How well do first-principles methods describe NaO3 (Imm2)?

Volume
- calculated, GGA-PBE: 14.26 Å³/atom
- calculated, GGA-PBEsol: 12.74 Å³/atom
- calculated, r2SCAN+U: 12.94 Å³/atom
- calculated, r2SCAN+rVV10: 12.67 Å³/atom
- calculated, r2SCAN meta-GGA: 12.94 Å³/atom
- calculated, HSE06 hybrid DFT: 12.8 Å³/atom
- expt.: 13.33 Å³/atom (diffraction)